Computed values

compound & symmetry & system & functional & V/N [Å3/atom] & observed \\
\hline
Mg2ZnS3 & P-3m1 & - & SCAN+rVV10 & 16.9 & - \\
NiAu & R-3m & - & PBEsol & 14.0 & - \\
ordered In0.5Al0.5Sb0.25As0.75 & P-4m2 & [001] axis strained uniaxially by +1.5% & vdW-DF3-opt2 & 27.5 & - \\
BaSrMgTeO6 & Cm & - & SevenNet-0 (machine-learned potential) & 13.5 & - \\
Li2AgBiS4 & I-42m & - & r2SCAN+D4 & 22.7 & - \\
SnGe3 & R-3m & +1% uniaxial strain along [11-20] & HSE12 & 25.8 & - \\
δ′-Ti2N & I41/amd & +2% biaxial strain in the (001) plane & PBEsol & 12.7 & unstrained Ti2N (I41/amd): volume = 12.58 Å³/atom (diffraction) \\
ordered Mg0.25Hg0.125Zn0.625Te & P3m1 & - & PBEsol+D3(BJ) & 29.7 & - \\